{"compound": "Na2CoGaO4", "space_group": "#12", "method": "SevenNet-l3i5 (machine-learned potential)", "volume [Å³ per atom]": 10.3}
{"compound": "ordered Mg1.5Zn0.5SiO4", "space_group": "#164", "method": "mBJ", "remark": "doubtful", "hole mass (harmonic mean over directions) [m_e]": 2.202}
{"compound": "AlBAs2", "space_group": "#24", "system": "B_As× (site 1 of 3), cell size N_atoms = 32", "method": "PBEsol", "remark": "doubtful: the k-mesh, or the interpolation on it, may be too coarse", "net spin moment of the cell [μB]": 0.071, "largest spin moment on one atom [μB]": 0.015}
{"compound": "tetragonal TlInTe2", "space_group": "#140", "method": "BLYP", "volume [Å³ per atom]": 38.7, "measured": "volume = 32.28 Å³/atom (diffraction)"}
{"compound": "AlCu", "space_group": "R-3m", "system": "Ga substituting for Al, 1 in 16", "method": "r2SCAN", "density of states within about 0.4 eV of the Fermi level [states/eV per atom]": 0.295}
{"compound": "WGeSi", "space_group": "#107", "system": "(100)-oriented surface, 8.1 Å thick film", "method": "PBE", "remark": "doubtful: it includes the strain energy of another functional's geometry", "surface energy [J/m²]": 2.23}
{"compound": "Zn2SeTe", "space_group": "P3m1", "system": "(11-20) surface, 6.2 Å film", "method": "HSE06@PBE", "theoretical smallest direct gap [eV]": 2.991, "measured": "bulk ZnSe0.5Te0.5 (alloy, F-43m): band gap = 2.3 eV"}
{"compound": "ordered Sn0.5GeSi1.5N4", "space_group": "#6", "system": "C_N (site 2 of 8), doped with 4.17% carbon", "method": "PBEsol", "lattice constant a [Å]": 7.924, "lattice constant b [Å]": 3.041, "lattice constant c [Å]": 8.029, "mean distance from the doped site to its 3 nearest neighbours [Å]": 1.826, "change in volume per atom [%]": 0.988}
{"compound": "MgZn3O4", "space_group": "Pm", "system": "neutral O vacancy (site 4 of 4), 32-atom cell, from the pure elements", "method": "PBEsol", "formation energy [eV]": 4.25}
{"compound": "CsCl-type KCl", "system": "(110)-oriented surface, 16.3 Å thick film", "method": "PBE", "surface energy [J/m²]": 0.18, "measured": "KCl (Fm-3m): mean surface energy = 0.11 J/m² (298 K)"}
{"compound": "HfTaSi", "space_group": "#69", "system": "(110)-oriented surface, 4.5 Å thick film", "method": "LDA", "work function [eV]": 4.22}
{"compound": "ordered Sn0.5Ge0.25Si0.25O2", "space_group": "#44", "system": "Bi_Sn (site 2 of 2), doped with 16.7% bismuth", "method": "HSE06", "remark": "doubtful: the run may have ended in a false, metastable or unconverged electronic or spin state", "theoretical widest gap near the Fermi level [eV]": 1.587, "net spin moment of the cell [μB]": 0.000, "largest spin moment on one atom [μB]": 0.000}